At the HSE03 level, GeSiN₂O (Cm) shows a theoretical Eg of 4.9 eV.
At the PET-OMat-S (machine-learned potential) level, a neutral Zn vacancy (site 1 of 6) in Zn6S5Se (P3m1) (36-atom cell, from the pure elements) shows a defect formation energy of 3.7 eV.
At the DFT-PBEsol level, Pb at the Ta position (Pb(Ta)) in Ti₂VTa₂C₅ (R3̄m) (16.7% Pb substitution) shows an a-axis lattice constant of 3.089 Å, a length of lattice vector c of 37.65 Å, a mean distance between the dopant and its 6 nearest neighbours of 2.323 Å and a relative change in volume per atom of 2.642 %.
At the DFT (LDA) level, Si substituting for N in wurtzite InN (P63mc) (1 in 18) (remark: doubtful) shows a ΔE_sub of 3.5 eV.
According to DFT-PBEsol, Ga₂ScInO₆ (R3) has a theoretical Eg of 2.8 eV.
At the PET-MAD-S 1.6 (machine-learned potential) level, In₂AlGa₂As₅ (P1) shows an average volume per atom of 25 Å³ per atom.
At the DFT (r2SCAN) level, Al substituting for Zn (site 1 of 2) in Zn2SnSiN4 (Pc) (25% Al) shows an a-axis lattice constant of 5.250 Å, a lattice constant b of 5.533 Å, a length of lattice vector c of 8.376 Å, a mean distance between the dopant and its 4 nearest neighbours of 1.891 Å and a relative change in volume per atom of 0.463 %.
At the DFT-PBE level, the (001) surface of CoNiAl2 (P21) (13.7 Å film) shows an electron work function of 4.5 eV.
According to DFT-PBEsol, Au substituting for Pd in LaPd2As2 (I4/mmm) (1 in 10) has a density of states N(E) averaged over approximately EF ± 0.4 eV of 0.354 states/eV per atom.
At the DFT (LDA) level, hcp In (P6₃/mmc) shows a density of states N(E) averaged over approximately EF ± 0.4 eV of 0.484 states/eV per atom.
According to DFT (r2SCAN), Al at the Si position (Al(Si)) in zinc-blende Si₀.₅Ge₀.₅ (1-in-16 replacement) (remark: doubtful: it includes the strain energy of another functional's geometry) has a ΔE_sub of 0.3 eV.
According to DFT (LDA), a neutral vacancy on the S sublattice (V(S)) (site 1 of 2) in Cu₂In₂S₃Se (C2) (32-atom supercell, referenced to the pure elements) has a defect formation energy of 2.3 eV.
According to AM05, Sb at the Ge position (Sb(Ge)) (site 5 of 5) in GeC (Cm) (1-in-15 replacement) has a theoretical width of the largest electronic gap close to EF of 1.827 eV and a theoretical energy gap between occupied and unoccupied states of 0.000 eV.
According to r2SCAN+rVV10, ThCr2Si2-type BaRh₂As₂(101) (11.5 Å thick) has a density of states N(E) averaged over approximately EF ± 0.2 eV of 0.471 states/eV per atom.
According to rev-vdW-DF2, orthorhombic GeS has a directionally averaged hole effective mass (harmonic mean) of 0.444 m0. In the lab, it shows a hole mass of 1.59 m_e (orthorhombic layered, along b, 77 K, ARPES).
According to MACE-MPA-0+D3(BJ) (machine-learned potential), Sn substituting for Bi (site 3 of 5) in Bi5SbSe6 (P3m1) (1 in 15) has a ΔE_sub of -0.1 eV.
At the r2SCAN+D3(BJ) level, a freestanding sheet of SnSSe (P2₁/m) (2 ML) shows a cleavage energy Ecl of 0.3 J/m2.
According to DFT-PBE, Sn3SiO8 (C2) (remark: doubtful) has a directionally averaged hole effective mass (harmonic mean) of 6.438 m0.
At the DFT-PBEsol level, a neutral vacancy on the Ge sublattice (V(Ge)) (site 3 of 15) in ordered Sn₀.₀₆₂₅Ge₀.₉₃₇₅ (P3m1) (48-atom supercell) shows a mean outward relaxation of the nearest neighbours around the defect of -0.451 Å and a greatest distance moved by any host atom of 0.617 Å.
According to PW91, YInN₂(110) (P4/mmm) (7.2 Å thick) has an electron work function of 3.8 eV.
According to DFT-PBE, TiTa₃O₈ (P2/m) has a magnetic moment per atom of 0.1 μB per atom.
According to HSE06@PBE, InGa₃Se₃S (P3m1) ((0001) biaxial strain ε∥ = +2%, ordered-cell indexing) has a theoretical width of the largest electronic gap close to EF of 0.915 eV and a theoretical energy gap between occupied and unoccupied states of 0.915 eV.
At the DFT-PBEsol level, a neutral O interstitial in Ti8C5 (R-3m) (26-atom cell, from the pure elements) (remark: doubtful: it includes the strain energy of another functional's geometry) shows a defect formation energy of -6.1 eV.
At the revPBE level, a freestanding sheet of WMoS₃O shows a mixing energy relative to isostructural WMoO₄ and WMoS₄ sheets of 46.53 meV atom⁻¹.